DFT results

## Rb6ScAlO6 (rubidium scandium aluminum oxide) (Cm)
SevenNet-l3i5 (machine-learned potential) results
remark: without LO-TO splitting
highest phonon wavenumber at q = 0 (without LO–TO splitting): 668 cm^-1

## AuNaTe4 (gold sodium telluride) (P2/c)
HSE06@PBE results
computed minimum direct band gap: 1.352 eV

## Ge1 N8 Si2 Sn3 (Pm), 2 GPa
DFT-PBEsol results
remark: doubtful
hole effective mass mh* harmonically averaged over directions: 1.544 mₑ

## Co3IrSi8 (cobalt iridium silicide) (Cmmm)
GFN1-xTB (tight binding) results
lowest optical phonon frequency at Γ (imaginary shown as negative): 29.62 cm^-1

## BiAlS3 (R3c), at 0.5 GPa
DFT-PBEsol results
lowest optical phonon frequency at Γ (imaginary shown as negative): 63.52 cm^-1
mean clamped-ion dielectric constant: 10.80

## Ge3 Sn1 (P-4m2), uniaxial strain ε = +1.2% along [110]
TPSS results
density of states within about 0.2 eV of the Fermi energy: 0.061 states/eV per atom
strain energy Es: 0.792 meV per atom
uniaxial stress (tension positive): 0.788 GPa

## WMo3S4Se4 (P3m1)
HSE06@PBE results
computed Eg: 0.87 eV

## InTe (P63/mmc)
PET-MAD-S 1.6 (machine-learned potential) results
ΔE relative to I4/mcm: 99.28 meV per atom

## cubic Laves phase CaPd2
DFT (r2SCAN) results
lowest optical phonon frequency at Γ (imaginary shown as negative): 67.44 cm^-1

## VSnSe4 (vanadium tin selenide) (P3m1)
DFT (LDA) results
density of states within about 0.2 eV of the Fermi energy: 0.444 states/eV per atom
DOS spin polarization near EF: 65.35 %
largest atomic spin magnetic moment: 1.180 μB

## Sn3N4 (tin nitride) (I-43d)
SevenNet-l3i5 (machine-learned potential) results
lowest optical phonon frequency at Γ (imaginary shown as negative): 79.01 cm^-1

## rutile GeO2 (P42/mnm), -2% biaxial strain in the (001) plane
PET-OMat-S (machine-learned potential) results
strain energy Es: 8.143 meV per atom
mean in-plane stress (negative in compression): -7.004 GPa

## NaAlS2 (sodium aluminum sulfide) (I41/amd)
HSE06@PBE results
computed Eg: 3.08 eV

## rhombohedral BTO
DFT-PBE results
computed minimum direct band gap: 2.438 eV
lab value: BaTiO3 (P4mm): smallest direct gap 3.05 eV (298 K, optical absorption)

## ZrSeTe, sheet, +3% biaxial strain in its plane
DFT-PBE results
remark: doubtful
IP: 5.02 eV

## Ga2AlAs3 (gallium aluminum arsenide) (I-4m2)
rSCAN results
cell volume per atom: 22.9 Å^3/atom

## rock-salt sodium bromide
WC results
remark: without LO-TO splitting
highest phonon wavenumber at q = 0 (without LO–TO splitting): 135 cm^-1
lab value: NaBr (Fm-3m): highest zone-centre phonon 135 cm⁻¹ (film, far-infrared transmission)

## rhombohedral germanium telluride, biaxial ε∥ = -2.4%, (10-10) plane
DFT-PBE results
strain energy Es: 6.423 meV per atom
mean in-plane stress (negative in compression): -0.075 GPa

## Na2AgCuO4 (Amm2), +1.5% biaxial strain in the (100) plane, other dimensions held
SevenNet-0 (machine-learned potential) results
strain energy Es: 1.763 meV per atom
mean in-plane stress (negative in compression): 1.205 GPa

## VPbAs2Cl2 (P2/m), at 0.5 GPa
r2SCAN+rVV10 results
density of states within about 0.2 eV of the Fermi energy: 0.542 states/eV per atom
DOS spin polarization near EF: 39.23 %
largest atomic spin magnetic moment: 1.405 μB

## ZrMo2NbN4 (zirconium molybdenum niobium nitride) (Cmmm)
DFT-PBE results
density of states within about 0.2 eV of the Fermi energy: 0.623 states/eV per atom

## LiAuSb (lithium gold antimonide) (P4222)
r2SCAN+D3(BJ) results
formation enthalpy: -0.24 eV/atom

## MgZnF4 (magnesium zinc fluoride) (I41/amd)
PBE+D3 results
remark: doubtful
hole effective mass mh* harmonically averaged over directions: 2.277 mₑ

## GaAlO3 (gallium aluminum oxide) (R3), biaxial ε∥ = +2.25%, (0001) plane
PET-OMat-S (machine-learned potential) results
strain energy Es: 14.19 meV per atom
mean in-plane stress (negative in compression): 10.07 GPa

## C2 Ge1 Si2 Sn1 (Cm), uniaxial [001] strain of -3%, laterally clamped
SCAN results
density of states within about 0.2 eV of the Fermi energy: 0.071 states/eV per atom

## MoCrSe6 (molybdenum chromium selenide) (Pm)
PBE+D3(BJ) results
mean distance between the Se site and its first-shell neighbors: 2.281 Å

## Co1 Ni1 S1 Se1 (P-6m2)
DFT-PBE results
unit cell dimension a: 3.519 Å
c-axis lattice parameter: 20.94 Å
ρ: 6.764 g/cm³
mean nearest-neighbor separation: 2.395 Å

## β-zirconium nitride chloride, biaxial ε∥ = -3%, (0001) plane
rev-vdW-DF2 results
hole effective mass mh* harmonically averaged over directions: 0.793 mₑ
strain energy Es: 25.51 meV per atom
mean in-plane stress (negative in compression): -8.096 GPa

## WO2 (tungsten dioxide) (R3m)
HSE06@PBE results
computed Eg: 1.70 eV

## ScInN2 (scandium indium nitride) (R-3m), uniaxial strain ε = +0.75% along [0001]
DFT-PBE results
strain energy Es: 0.635 meV per atom
uniaxial stress (tension positive): 2.297 GPa

## Li2PdAu (Fm-3m)
PET-MAD-S 1.6 (machine-learned potential) results
cell volume per atom: 13.6 Å^3/atom

## BaSrTiZrO6 (F-43m)
DFT-PBEsol results
static k value: 176.9